Computed values

Crystal & Space group & Case & Method & Average volume per atom [Å³ per atom] & experiment \\
\hline
NbTi5C6 & P-3m1 & - & hybrid DFT (HSE06) & 10 & - \\
HfZrCo₂Zn & Imm2 & +2.25% uniaxial strain along [010] & DFT (PBEsol) & 15 & - \\
Li₂SiN₂ & I4/mmm & - & DFT (PBEsol) & 14 & - \\
ScAl₂Si & I4̄m2 & - & OFR2 & 16 & - \\
K₂PtS₂ & Cmc2₁ & at 1 GPa & DFT (PBEsol) & 24 & K2PtS2 (Immm) at ambient pressure: volume = 23.82 Å³/atom (diffraction) \\
VNb₃C₂N₂ & P4/mmm & - & PET-OMat-S (machine-learned potential) & 11 & - \\
LiInTe₂ & P3̄m1 & -1.5% uniaxial strain along [11-20] & DFT (LDA) & 25 & - \\
Ca₂CdSe₂F₂ & P4̄m2 & - & PET-MAD-S 1.6 (machine-learned potential) & 20 & - \\